Calculated properties

HISS gives PbTiF6 (Fm-3m) (+1.5% uniaxial strain along [001]) a calculated band gap of 6.08 eV.

Experimentally, GeP (C2/m) has a band gap of 0.9 eV. rVV10 gives GeP (P-3m1) a calculated band gap of 0.00 eV.